Computed values

Compound, Space group, Theory, Remark, Volume [Å³/atom], expt.
AlMo6, C2/m, MACE-MPA-0 (machine-learned potential), -, 15.5, -
YLu2Sc3Pd6, Immm, DFT (r2SCAN), -, 19.2, -
LaAgSi, Cmcm, DFT (r2SCAN), -, 23.7, -
SrSeO4, I41/a, DFT (r2SCAN), -, 14.0, SrSeO4 (P21/c): volume 14.52 Å³/atom (diffraction)
GeSiN2O, Cc, MACE-MPA-0 (machine-learned potential), -, 13.2, -
Ba4Pt4Ga6SnPb, P1, DFT (PBEsol), -, 24.0, -
Mg3Y2Co2, P2/m, SevenNet-l3i5 (machine-learned potential), -, 21.9, -
Cs2ThCl6, Fm-3m, DFT (r2SCAN), -, 35.3, Cs2ThCl6 (P-3m1): volume 33.68 Å³/atom (diffraction)
HfTi3CN2, P1, PET-OMAD-S (machine-learned potential), -, 11.4, -
Fe5Mn2Ni5, C2/m, DFT (PBEsol), doubtful, 10.6, -
Ca2LaInSe3S, Pm, DFT (PBEsol), -, 26.6, -
Co5CuAl6, Cmmm, SevenNet-l3i5 (machine-learned potential), -, 11.9, -